Calculated properties

Compound; Symmetry; Case; Method; Remark; Result; measured
RbNaTl2Si2; P4mm; -; SCAN; doubtful; electronic density of states near the Fermi level (within about 0.2 eV) 0.234 states/eV per atom; -
trigonal AlMn2Pd9; P-3m1, trigonal; -; PBEsol+DMFT; -; "maximum long-time d-shell magnetic moment in the paramagnetic phase 4.084 μ_B; maximum instantaneous local moment of a d shell 4.167 μ_B"; -
tetragonal BaGePRh2; I4mm, tetragonal; -; PET-OMAD-S (machine-learned potential); -; enthalpy of formation -0.9 eV atom⁻¹; -
MgSiP2; Pna21; -; PET-MAD-S 1.6 (machine-learned potential); without LO-TO splitting; highest phonon wavenumber at q = 0 (without LO–TO splitting) 488 cm-1; -
SnGe; P3m1; +1.5% biaxial strain in the (11-20) plane; DFT (PBEsol); -; volume 29 Å³ per atom; -
Rh4CuAl5; P-6m2; on the lattice of Ag4CuAl5; hybrid DFT (HSE06); -; electronic density of states near the Fermi level (within about 0.2 eV) 0.543 states/eV per atom; -
tetragonal Ag2BeGeSe4; I-4, tetragonal; -; SCAN+rVV10; -; me* 0.13 m₀; -
monoclinic Cd3HfMg3O8; C2/m, monoclinic; -; AM05; -; me* 0.24 m₀; -
orthorhombic CuNi2Pt2Ru3; Fmmm, orthorhombic; (001) biaxial strain, ε = +2%; MS-B86bl; -; electronic density of states near the Fermi level (within about 0.2 eV) 1.519 states/eV per atom; -
orthorhombic barium orthosilicate; -; -; r2SCAN+rVV10; -; calculated band gap 5.4 eV; -
tetragonal gallium antimonide (GaSb); P42/mnm, tetragonal; -; DFT-LDA; doubtful: the gap is so narrow that the bands may be crossed or inverted; calculated band gap 0.1 eV; GaSb (F-43m): band gap 0.8 eV (80 K, optical absorption edge)
monoclinic Ag2Au; C2/m, monoclinic; -2.25% equibiaxial strain in (001), other strain components zero; DFT (r2SCAN); without LO-TO splitting; highest phonon wavenumber at q = 0 (without LO–TO splitting) 180 cm-1; -
rocksalt scandium monosulfide; Fm-3m, cubic; -; DFT (r2SCAN); -; volume 18 Å³ per atom; volume 17.23 Å³/atom (diffraction)
HfTaGaC; P-3m1; -1% biaxial strain in the (11-20) plane; DFT (PBEsol); -; volume 15 Å³ per atom; -
orthorhombic ordered GeS0.25Se0.75; Pmmm, orthorhombic; -; DFT (PBEsol); -; volume 21 Å³ per atom; -
rhombohedral B6Ge; R-3m, rhombohedral; -; PET-OMat-S (machine-learned potential); -; lowest zone-center optical phonon frequency (negative if imaginary) 135.6 cm-1; -
hexagonal Al2Co3Sr; P6/mmm, hexagonal; -; DFT (r2SCAN); -; magnetization M 0.6 μ_B/atom; -
tetragonal Al2N4SnZn; I-4, tetragonal; -; HISS; -; me* 0.28 m₀; -
triclinic BiF12MgSb; P1, triclinic; (001) biaxial strain, ε = +1.5%; r2SCAN+D3(BJ); without LO-TO splitting; highest phonon wavenumber at q = 0 (without LO–TO splitting) 692 cm-1; -
trigonal HfLaNbO6; P-31c, trigonal; (0001) biaxial strain, ε = -0.5%; DFT (r2SCAN); -; "elastic strain energy 0.671 meV per atom; mean in-plane normal stress in the tension-positive convention -1.506 GPa"; -
tetragonal Ca2CdF2Se2; P-4m2, tetragonal; -; DFT (PBEsol); doubtful; directional harmonic mean hole mass ⟨1/mh*⟩⁻¹ 0.907 m₀; -
cubic CuHfSn; F-43m, cubic; keeping the HfIrSn lattice; HISS+SOC; -; "electronic density of states near the Fermi level (within about 0.2 eV) 0.424 states/eV per atom; ⟨vF⟩ 6.738 10⁵ m/s"; -
monoclinic AlGa3S4SeTe; Cm, monoclinic; -; DFT (r2SCAN); -; "Te–neighbour distance averaged over the 2 closest atoms 2.516 Å; S–neighbour distance averaged over the 2 closest atoms 2.326 Å"; -
tetragonal Pb4SSe2Te; P4mm, tetragonal; -; PET-MAD-S 1.6 (machine-learned potential); -; volume 31 Å³ per atom; -